DFT results

crystal; symmetry; case; method; remark; result; experimental value
S3 Sb2; -; free-standing 2D crystal; PBE+D3; -; in-plane ⟨Y_2D⟩ 71.88 N/m; -
monoclinic Al1 Ga1 O3; Cm, No. 8; biaxial ε_∥ = -4.5%, (001) plane; HSE06@PBE; -; calculated E_gap 5.4 eV; Al1 Ga1 O3 (alloy, R-3c): band gap = 6.45 eV (film, XPS energy-loss onset)
orthorhombic Ca1 Mg1 O6 Ti2; Imm2, No. 44; -; rigid-ion Morse (force field); without LO-TO splitting; highest optical phonon frequency at Γ 870 cm⁻¹; -
rhombohedral K1 Li1 Nb2 O6; R3, No. 146; -; GGA-PBE; -; E_f -2.5 eV per atom; -
hexagonal Au1 Pt1; P6̄m2, No. 187; uniaxial strain ∥ [0001]: +1%; EAM (force field); -; V/N 16 Å³ per atom; -
cubic SrF2; Fm-3m; +2.4% biaxial strain in the (110) plane, other dimensions held; GGA-PBEsol; -; direction-averaged in-plane stress σ_ip (positive for tension) 3.609 GPa; -
cubic spinel AgIn₅S₈; F4̄3m, No. 216; biaxial ε_∥ = +1%, (001) plane; GGA-PBEsol; -; calculated E_gap 0.0 eV; unstrained AgIn5S8 (cubic spinel, Fd-3m): band gap = 1.8 eV (300 K, direct)
C54 TiSi₂; -; -; PET-OMat-S (machine-learned potential); -; V/N 14 Å³ per atom; volume = 14.14 Å³/atom (diffraction)
Se1 Te1 W1; -; free-standing 2D crystal, both in-plane lattice constants changed by +1.2%; MACE-MPA-0 (machine-learned potential); -; lowest Γ-point phonon frequency excluding acoustic modes (imaginary reported as negative) 131.2 cm⁻¹; -
TaW; Cmm2; -; GGA-PBEsol; -; density of states within about 0.2 eV of the Fermi energy 0.720 states/eV per atom; -
In1 S1; -; free-standing 2D crystal, uniaxially strained in-plane by +3.2%, normal to a shortest lattice vector; GGA-PBEsol; -; ionisation energy 6.3 eV; -
S4 Se2 Sn3; -; free-standing 2D crystal, both in-plane lattice constants changed by +0.5%; HSE06@PBE; -; calculated E_g^dir 1.800 eV; -
Ba3FeN3; P63/m; -; SCAN; -; net magnetic moment μ 0.0 Bohr magnetons per atom; -
monoclinic C5 N1 Sc6; C2/m, No. 12; -; optB88-vdW; -; density of states within about 0.4 eV of the Fermi energy 0.588 states/eV per atom; -
tetragonal ordered Mg₀.₅Cd₀.₅Te; I4̄2d, No. 122; -; GGA-PBEsol; -; E_f -0.6 eV per atom; -
Pb3SnSe4; P4/mmm; +2.4% uniaxial strain along [110]; HSE; -; calculated E_g^dir 0.436 eV; -
SnSi3C2Ge2; P3m1; -; GGA-PBE; doubtful: it includes the strain energy of another functional's geometry; E_f 0.5 eV per atom; -
orthorhombic Ge2 O8 Si1 Zr1; Cmm2, No. 35; -; PET-OMAD-S (machine-learned potential); -; V/N 10 Å³ per atom; -
monoclinic Mo2 S7 Se1 W2; Pm, No. 6; -; vdW-DF2; -; hole effective mass m_h* harmonically averaged over directions 0.777 mₑ; -
trigonal N2 Si1 Zn1; P3m1, No. 156; +2.4% (0001) biaxial strain, out-of-plane dimension fixed; GGA-PBE; -; "mean nearest-neighbour (NN) spacing 1.812 Å; smallest first-neighbour distance of zinc 1.981 Å; maximum first-shell Zn–neighbour separation r_max 2.160 Å"; -
GeSb2Te4; I-4m2; -; GGA-PBEsol; doubtful: it includes the strain energy of another functional's geometry; ΔE (vs. R3̄m phase) 5.43 meV per atom; -
rutile MgF₂; P4₂/mnm, No. 136; -; GGA-PBE; -; "lowest Γ-point phonon frequency excluding acoustic modes (imaginary reported as negative) 92.18 cm⁻¹; average ε_∞ 2.003; static refractive index n(0) averaged over directions 1.415; optical anisotropy Δn (n_e − n_o) 0.014"; electronic permittivity = 1.9 (rutile), refractive index = 1.389 (polycrystal, at 587.6 nm, hot-pressed), size of the birefringence = 0.012 (single crystal, at 589.3 nm)
orthorhombic Ir1 Mo1 O5; Amm2, No. 38; -; GGA-PBEsol; -; V/N 13 Å³ per atom; -
orthorhombic C1 Ge3 Si2; Imm2, No. 44; -; revTPSS; -; density of states within about 0.2 eV of the Fermi energy 0.092 states/eV per atom; -